- Ge5Si (Imm2): GFN1-xTB (tight binding) volume 23.9 Å3/atom
- shandite-type Co3Sn2S2, spins antiparallel between neighbouring (0001) planes: vdW-DF-cx volume 15.2 Å3/atom [measured: Co3Sn2S2 (R-3m): volume 15.54 Å³/atom (diffraction)]
- AlGaMgO4 (R3m), (11-20)-plane biaxial strain: +1.2%: PET-MAD-S 1.6 (machine-learned potential) volume 10.4 Å3/atom
- B6N5P (P-6m2), 4 GPa: rev-vdW-DF2 volume 9.4 Å3/atom
- TaNb3P4 (Cc), Cc configuration, 50% heteroatomic pairs: PET-OMat-S (machine-learned potential) volume 16.1 Å3/atom
- CoPd2Ni3 (Amm2): EAM (force field) volume 12.4 Å3/atom
- Ti5Ga4 (P63/mcm), -1.6% biaxial strain in the (0001) plane: r2SCAN meta-GGA volume 15.5 Å3/atom [measured: unstrained Ti5Ga4 (P63/mcm): volume 16.21 Å³/atom (diffraction)]
- Co5Ge2Si3 (P4/mmm), 2 GPa: PET-OMat-S (machine-learned potential) volume 11.4 Å3/atom
- Pb2HfTiO6 (P4mm): DFT (PBE) volume 13.9 Å3/atom
- RuPdSi2 (P21): DFT (PBEsol) volume 13.1 Å3/atom
- In2Ga4ScAlSe12 (P1), -1.5% biaxial strain in the (010) plane: DFT (PBEsol) volume 23.4 Å3/atom
- BiTaSe4 (Cmmm): PET-MAD-S 1.6 (machine-learned potential) volume 28.1 Å3/atom
- MnCu7Sb4 (Amm2), +2% uniaxial strain along [001]: DFT (PBE) volume 16.9 Å3/atom
- Ba2HfPbO6 (P4/mmm): PET-MAD-S 1.6 (machine-learned potential) volume 15.2 Å3/atom
- AgCu2Sn (P-6m2), -0.8% biaxial strain in the (0001) plane: DFT (PBEsol) volume 17.2 Å3/atom
- rutile tin dioxide (P42/mnm), (110)-plane biaxial strain: +0.75%: DFT-LDA volume 12.3 Å3/atom [measured: unstrained SnO2 (P42/mnm): volume 11.97 Å³/atom (diffraction)]
- rock-salt cesium chloride (Fm-3m): DFT (PBEsol) volume 41.4 Å3/atom [measured: volume 43.24 Å³/atom (diffraction)]
- Hf2ZrTi2N5 (R3m): DFT-LDA volume 10.4 Å3/atom
- BaZn2Sn2 (P4/nmm), -1% biaxial strain in the (001) plane: DFT (PBEsol) volume 24.7 Å3/atom [measured: unstrained BaZn2Sn2 (P4/nmm): volume 24.92 Å³/atom (diffraction)]
- Mn6IrFeN2 (Fm-3m): DFT (PBE) volume 10.5 Å3/atom
- GdIr4Ge2 (P42/mnm): PBE+U volume 16.9 Å3/atom
- ScInO3 (R3c): r2SCAN meta-GGA volume 12.2 Å3/atom
- TaNbN2 (Pmmn), 5 GPa: PET-MAD-S 1.6 (machine-learned potential) volume 10.5 Å3/atom
- GeBi2Sb2Te7 (P-3m1): rev-vdW-DF2 volume 32.7 Å3/atom